DFT results

Q: What does r²SCAN+U give for CaCuO₂ in Cmmm?
A: The K0 is 127 GPa.
Measurements on CaCuO2 (P4/mmm) find a bulk modulus of 96 GPa.

Task: estimate the r²SCAN+U result for Ni₆(P₃O₁₀)(P₂O₇)₂ in P2₁/m.
Answer: K0 102 GPa

Q: What does r2SCAN give for B1 LaP?
A: The K0 is 76 GPa.
Experiment gives it a bulk modulus of 67 GPa.

Task: estimate the r²SCAN+rVV10 result for anti-K2NiF4-type Ca₄Sb₂O.
Answer: K0 55 GPa

Task: estimate the r²SCAN+U result for Mg₆ZnMnO₈ in P4/mmm.
Answer: K0 167 GPa

Task: estimate the r2SCAN result for Ir₂Pt₄Si₅ in P2₁/m.
Answer: K0 205 GPa

Q: What does r2SCAN give for NbAs in I4₁md?
A: The K0 is 172 GPa.
When it is measured, the bulk modulus is 179.6 GPa (tetragonal, powder, 300 K, high-pressure XRD).

Task: estimate the r²SCAN+U result for CaV4O6 in P21/m.
Answer: K0 175 GPa

Q: What does r2SCAN give for Ba₃Ni₂O₆ in I4/mmm?
A: The K0 is 104 GPa.

Task: estimate the r2SCAN result for Mg₃Se₂S in Cc.
Answer: K0 53 GPa

Task: estimate the r2SCAN result for Sr₂SiS₄ in P2₁/m.
Answer: K0 38 GPa

Q: What does r2SCAN give for NaCl-type LaSb?
A: The K0 is 56 GPa.
In experiments on LaSb (Fm-3m), the bulk modulus is 71.5 GPa.